Simulation summary

According to r2SCAN, Mn2CoNiGe2 (Pmc21) has a maximum on-site magnetic moment of 3.77 μ_B, a magnetic polarization J of 1.24 T, an unsigned degree of spin polarisation at EF of 5 % and a min(E_non-FM) − EFM of 24 meV per magnetic atom.
At the r2SCAN+U level, Fr5Co2O7 (Fmmm) shows a maximum on-site magnetic moment of 2.84 μ_B, a magnetic polarization J of 0.00 T and a min(E_non-FM) − EFM of -292.5 meV per magnetic atom.
According to r2SCAN, K6FeCrS6 (Cm) has a maximum on-site magnetic moment of 3.46 μ_B, a magnetic polarization J of 0.00 T and a min(E_non-FM) − EFM of -116 meV per magnetic atom.
According to r2SCAN, LuNi2 (Imma) has a maximum on-site magnetic moment of 0.30 μ_B, a magnetic polarization J of 0.12 T, an unsigned degree of spin polarisation at EF of 33 % and a min(E_non-FM) − EFM of 5 meV per magnetic atom.
According to r2SCAN+U, quadruple perovskite calcium copper titanium oxide has a maximum on-site magnetic moment of 0.65 μ_B, a magnetic polarization J of 0.00 T and a min(E_non-FM) − EFM of -5 meV per magnetic atom. Experimentally, it has an ordered moment of 0.796 μB (for Cu, at 2 K, by neutron diffraction, on a single crystal).
At the r2SCAN level, TiVMo (Pnma) shows a maximum on-site magnetic moment of 1.05 μ_B, a magnetic polarization J of 0.00 T, an unsigned degree of spin polarisation at EF of 0.0 % and a min(E_non-FM) − EFM of -12 meV per magnetic atom.
At the PBE level, RbAgUSe3 (Cmcm) shows a maximum on-site magnetic moment of 2.01 μ_B, a magnetic polarization J of 0.00 T, an unsigned degree of spin polarisation at EF of 0.0 % and a min(E_non-FM) − EFM of -9 meV per magnetic atom.
At the PBE level, NaUN2 (I41/amd) shows a maximum on-site magnetic moment of 0.75 μ_B, a magnetic polarization J of 0.00 T and a min(E_non-FM) − EFM of -23 meV per magnetic atom.